First-principles data

Zn2Mn2SeTe3 (P3m1) (on the lattice of Cd2Mn2SeTe3) was studied in WC, where its calculated energy band gap equals 0.0 eV. Within GW (G₀W₀@PBE), WMoS<sub>4</sub> (#187) (+1% strain applied along the [1-100] axis) is found to have a calculated energy band gap of 1.3 eV. Experiment gives unstrained WMoS4 (alloy, P63/mmc) a band gap of 1.4 eV (photoluminescence at ambient conditions). CaTi<sub>2</sub>SnO<sub>6</sub> (#123) (cell parameters taken from PbTi<sub>2</sub>SnO<sub>6</sub>) was studied in GGA-PBEsol, where its calculated energy band gap equals 1.0 eV. Within HSEsol, tetragonal perovskite strontium hafnium oxide (-1.5% (001) biaxial strain) is found to have a calculated energy band gap of 5.7 eV. Experimentally, unstrained SrHfO3 (cubic perovskite, Pm-3m) has a band gap of 6.1 eV. SbGa<sub>2</sub>P<sub>2</sub>As (#44) (-3% (100) biaxial strain) was studied in MS2, where its calculated energy band gap equals 0.0 eV. CdMnTe2 (Cm) (-1.5% uniaxial strain along [010]) was studied in GGA-PBEsol, where its calculated energy band gap equals 0.9 eV. Experimentally, unstrained CdMnTe2 (alloy, F-43m) has a band gap of 2.1 eV (293 K, optical absorption edge). InGaSbCl (P3m1) was studied in rev-vdW-DF2, where its calculated energy band gap equals 0.0 eV. Sn2STe (Pm) was studied in HSEsol, where its calculated energy band gap equals 0.0 eV. NbWO<sub>4</sub> (#65) (at 2 gigapascals) was studied in RPBE, where its calculated energy band gap equals 0.0 eV. titanium (#225) was studied in GGA-PBE, where its calculated energy band gap equals 0.0 eV. Measurements on Ti (P63/mmc) find a band gap of 0 eV (a metal, no gap). An atomically thin sheet of molybdic anhydride (uniaxial strain ε<sub>yy</sub> = +1%, y in-plane and ⊥ shortest lattice vector) was studied in r²SCAN, where its calculated energy band gap equals 2.4 eV. Within r²SCAN, CaTiMoO<sub>6</sub> (#149) (-2% strain applied along the [0001] axis) is found to have a calculated energy band gap of 2.9 eV. YAl<sub>2</sub>N<sub>3</sub> (#36) was studied in GGA-PBE, where its calculated energy band gap equals 2.3 eV. Within PBE+D3(BJ), CdGa<sub>2</sub>Sb<sub>2</sub> (#65) (cell parameters taken from CdGa<sub>2</sub>Bi<sub>2</sub>) is found to have a calculated energy band gap of 0.0 eV. An atomically thin sheet of Ga<sub>2</sub>TeSe (+2% uniaxial strain along the shortest lattice vector) was studied in r²SCAN, where its calculated energy band gap equals 1.5 eV. indium orthoniobate (#65) was studied in r²SCAN, where its calculated energy band gap equals 2.4 eV. Within GGA-PBEsol, tungstia (#63) is found to have a calculated energy band gap of 1.2 eV. Experiment gives WO3 (P21/c) a band gap of 2.76 eV. Within GGA-PBEsol, Na<sub>6</sub>ZnGe<sub>2</sub> (#12) is found to have a calculated energy band gap of 0.0 eV. Within r²SCAN, Pb2ZrTiO6 (P4mm) is found to have a calculated energy band gap of 2.8 eV. Within AM05, TaNbN2 (Imm2) (on the lattice of TaWN2) is found to have a calculated energy band gap of 0.0 eV. brookite titanium(IV) oxide (-1% strain applied along the [001] axis) was studied in HSE06, where its calculated energy band gap equals 3.8 eV. Experiment gives unstrained TiO2 (brookite, Pbca) a band gap of 3.0 eV. MgCdS<sub>2</sub> (#166) (-2.4% strain applied along the [11-20] axis) was studied in GGA-PBE, where its calculated energy band gap equals 1.3 eV. ZrW<sub>3</sub>Si<sub>4</sub> (#25) was studied in SCAN, where its calculated energy band gap equals 0.0 eV. Within r²SCAN, Li<sub>2</sub>CuSb (#216) (+2% (001) biaxial strain) is found to have a calculated energy band gap of 0.6 eV.